Simulation summary

At the LDA level, NaMg2AlS4 [I-42m] shows a calculated direct band gap of 3.165 eV.
At the HSE06 level, YScSe2O6F2 [No. 6] shows a calculated direct band gap of 5.329 eV.
At the PBEsol level, RbK2InCl4 [P2/m] (+1.5% biaxial strain in the (001) plane) shows a calculated direct band gap of 3.400 eV.
Experiment gives Mg2GeO4 (spinel, Fd-3m) an optical gap of 5.1 eV (film, spectroscopic ellipsometry). At the SCAN0 level, Mg2GeO4 [Imma] (at 12 GPa) shows a calculated direct band gap of 6.298 eV.
According to PBEsol, Cu3TaSe2Te2 [No. 35] has a calculated direct band gap of 1.607 eV.
According to HSE06, CdInAsS [No. 160] (under uniaxial strain of +1.5% in the [0001] direction) has a calculated direct band gap of 0.793 eV, a ΔE vs. the undeformed cell of 1.506 meV/atom and a longitudinal stress in uniaxial tension (+) or compression (−) of 1.294 GPa.
At the r²SCAN+rVV10 level, CdIn2PbO6 [R3] shows a calculated direct band gap of 0.786 eV.
At the HSE06+D3 level, In2Ga2S3Se [P3m1] (at 4.5 GPa) shows a calculated direct band gap of 1.971 eV.
According to HSE06, Pb3ZnSeTe3 [Pm] has a calculated direct band gap of 1.481 eV and a directionally averaged hole effective mass (harmonic mean) of 0.542 mₑ.
Experimentally, GaAl2N3 (alloy, P63mc) has a band gap of 4.87 eV (film, optical transmittance and reflectance). At the PBEsol level, GaAl2N3 [No. 44] shows a calculated direct band gap of 3.179 eV.
According to BEEF-vdW, BeInAlSe4 [No. 82] has a calculated direct band gap of 1.498 eV.
As measured, unstrained SiO2 (P42/mnm) has an optical gap of 8.75 eV (single crystal, 290 K, optical absorption threshold). According to r2SCAN, low cristobalite (SiO2) ((100)-plane biaxial strain: -1%) has a calculated direct band gap of 6.372 eV.
According to HSE06, Rb2CsKAg4S4 [C2/m] (+2% biaxial strain in the (100) plane) has a calculated direct band gap of 1.358 eV, a ΔE vs. the undeformed cell of 6.598 meV/atom and a direction-averaged in-plane stress σ_ip (positive for tension) of 1.832 GPa.
According to HSE06, Cs2TlInBr4 [No. 10] has a calculated direct band gap of 3.574 eV.
According to HSE06, K2Li4BiSb [Pmm2] has a calculated direct band gap of 1.085 eV.
According to PBEsol+U, Be2ZnHgS4 [No. 111] has a calculated direct band gap of 1.987 eV.
According to WC, chalcopyrite ZnSiN2 has a calculated direct band gap of 3.385 eV.
According to HSE06, ordered AlP0.5As0.5 [No. 156] has a calculated direct band gap of 2.747 eV.
According to HISS, RbBrF2 [No. 194] ((0001)-plane biaxial strain: +2%, cell clamped out of plane) has a calculated direct band gap of 5.550 eV, a ΔE vs. the undeformed cell of 1.975 meV/atom and a direction-averaged in-plane stress σ_ip (positive for tension) of 0.544 GPa.
According to LDA, SiSe2 [P63mc] has a calculated direct band gap of 0.770 eV.
According to HSE06, ScAuO2 [P63/mmc] (-1% biaxial strain in the (0001) plane) has a calculated direct band gap of 2.936 eV.
At the TASK level, Th2NBiO [No. 156] (remark: doubtful: the gap is so narrow that the bands may be crossed or inverted) shows a calculated direct band gap of 0.299 eV.
According to HSE06, Ba2Zn3S5 [No. 65] (remark: doubtful) has a calculated direct band gap of 1.152 eV.
At the GLLB-SC level, ordered Sc0.5Al0.5N [No. 123] (P = 4 GPa) shows a calculated direct band gap of 2.240 eV.
According to r²SCAN+D3(BJ), chalcopyrite-type CuPN2 ((110)-plane biaxial strain: -2.4%, cell clamped out of plane) has a calculated direct band gap of 2.338 eV.
At the r2SCAN level, NaScBi2O6 [No. 146] shows a calculated direct band gap of 1.122 eV.
As measured, unstrained As2Te3 (alpha, monoclinic, C2/m) has a band gap of 0.46 eV. At the r²SCAN+rVV10 level, β-As2Te3 ((0001)-plane biaxial strain: +1.6%) shows a calculated direct band gap of 0.161 eV.
According to HSE06, SrAsH [No. 11] ((010)-plane biaxial strain: -1.6%) has a calculated direct band gap of 1.303 eV, a ΔE vs. the undeformed cell of 2.514 meV/atom and a direction-averaged in-plane stress σ_ip (positive for tension) of -1.154 GPa.
According to TASK, Sc2Ti2O7 [No. 12] has a calculated direct band gap of 4.829 eV.
According to GW (G₀W₀@HSE06), Mg3ZnSe3Te [No. 6] (fixed Cd3ZnSe3Te cell) has a calculated direct band gap of 3.306 eV.
At the HSE06 level, t-LaVO4 (under uniaxial strain of +2% in the [001] direction) shows a calculated direct band gap of 4.532 eV.
At the HSE06 level, Pb5SSe2Te2 [No. 107] shows a calculated direct band gap of 0.929 eV.